Calculated properties

Na3Ag3P2 (space group Pmmm) by MACE-MPA-0 (machine-learned potential) → formation energy -0.02 eV atom⁻¹
CdHgS2 (space group P3m1) by DFT (PBE) → lowest ω_opt(Γ) (< 0 if imaginary) 35.08 cm^-1
Pb5Ge2Si5 (space group P3m1) by DFT-LDA → density 7.043 g/cm^3, average distance from each atom to its closest neighbor 2.578 Å, a-axis length 3.822 Å, c-axis length 24.63 Å, average of the 4 shortest interatomic distances from the Pb site 3.067 Å
Li6SiWS8 (space group P-42m) by PET-OMAD-S (machine-learned potential) → volume per atom 26.4 Å^3/atom
ErTaO4 (space group I-4m2) by DFT (PBEsol) → a-axis length 3.987 Å, c-axis length 10.91 Å, density 7.891 g/cm^3, average distance from each atom to its closest neighbor 2.009 Å
IrTe2 (space group C2/m) by PET-MAD-S 1.6 (machine-learned potential) → volume per atom 24.4 Å^3/atom; vs expt.: IrTe2 (C2): volume = 23.77 Å³/atom (100 K, diffraction)
rhombohedral perovskite BiAlO3, -2.25% biaxial strain in (0001), no Poisson relaxation by DFT (PBEsol) → computed min. direct gap 2.823 eV
In4Al2N3Sb3 (space group P3m1) by PET-OMat-S (machine-learned potential) → bulk modulus B0 55 GPa
CdTe, -1% uniaxial strain parallel to [111] by PET-OMAD-S+D3(BJ) (machine-learned potential) (remark: without LO-TO splitting) → ω_max(Γ) 155 cm^-1; vs expt.: unstrained CdTe (F-43m): highest zone-centre phonon = 141 cm⁻¹ (Raman scattering)
In2NAs (space group P3m1), -1% (0001) biaxial strain by PBE+D3 → volume per atom 21.8 Å^3/atom
MgZnSi2N4 (space group Pc), +2.4% uniaxial strain parallel to [010] by vdW-DF2 → CBM effective mass 0.34 mₑ
In2AlAs3 (space group P3m1) by DFT (PBE) → volume per atom 27.5 Å^3/atom
Zr2Fe3Ga (space group P6_3/mmc), +2.4% (10-10) biaxial strain by r2SCAN meta-GGA → electronic density of states near the Fermi level (within about 0.4 eV) 0.681 states/eV per atom, spin polarisation in the vicinity of the Fermi level -19.39 %, maximum spin magnetic moment on a single atom 2.163 μ_B
NiVSbO6 (space group Cc) by DFT (PBEsol) (remark: not the ground state) → average of the 4 shortest interatomic distances from the Sb site 1.911 Å
LuNi4Sn (space group F-43m), -0.5% (001) biaxial strain by DFT (PBEsol) → electronic density of states near the Fermi level (within about 0.2 eV) 0.840 states/eV per atom, E_strained − E_unstrained 0.443 meV atom⁻¹, direction-averaged in-plane stress σip (positive for tension) -1.005 GPa
Ag2CuSn (space group Pmn2_1) by DFT (PBEsol) → volume per atom 16.8 Å^3/atom
CsSrCl3 (space group Cm), uniaxial ε_[100] = +1.5%, ε⊥ = 0 by optB88-vdW (remark: doubtful) → harmonic average of the effective mass of holes over crystal directions 2.170 mₑ, E_strained − E_unstrained 1.005 meV atom⁻¹, uniaxial stress σ (positive in tension) 0.580 GPa
Cd2SSe (space group Cm) by r2SCAN meta-GGA → volume per atom 27.2 Å^3/atom
GeSi2 (space group I-4m2), +2% uniaxial strain parallel to [001] by GFN1-xTB (tight binding) → volume per atom 22.9 Å^3/atom
Cr2SbCl (space group R-3m) by PET-OMat-S (machine-learned potential) → volume per atom 21.6 Å^3/atom
NbSi (space group Cmmm) by r2SCAN meta-GGA (remark: without LO-TO splitting) → ω_max(Γ) 410 cm^-1
Hf3WC4 (space group R-3m) by SevenNet-0 (machine-learned potential) → elastic modulus C44 156.6 GPa
VTaC2 (space group P4/mmm) by optB88-vdW → volume per atom 10.3 Å^3/atom
Zr2Au3In3 (space group Amm2) by r2SCAN meta-GGA → electronic density of states near the Fermi level (within about 0.2 eV) 0.497 states/eV per atom
In5AlP2As4 (space group Pm), -1.6% biaxial strain in the (001) plane by PBE0 → computed min. direct gap 1.552 eV
VSiC2 (space group P6_3mc) by r2SCAN meta-GGA → electronic density of states near the Fermi level (within about 0.2 eV) 0.468 states/eV per atom
Sn2Si3C4Ge (space group R3m), at 1.5 GPa by optB88-vdW → volume per atom 14.9 Å^3/atom
zinc-blende GaN by AM05 → volume per atom 11.5 Å^3/atom; vs expt.: GaN (P63mc): volume = 11.52 Å³/atom (diffraction)
BaSnNb2O6 (space group P4/mmm), using the PbSnNb2O6 cell parameters by PW91 → computed bandgap 0.00 eV
In4Te2SeS (space group P3m1) by MACE-MPA-0+D3(BJ) (machine-learned potential) → elastic modulus C44 7.01 GPa, Poisson's ratio νH in the Hill approximation 0.295
CrNbN2 (space group P-6m2), nonmagnetic calculation by r2SCAN+rVV10 → volume per atom 9.5 Å^3/atom
Rb2PbZnBr6 (space group P4/mmm), at 1.5 GPa by SevenNet-0 (machine-learned potential) → volume per atom 34.8 Å^3/atom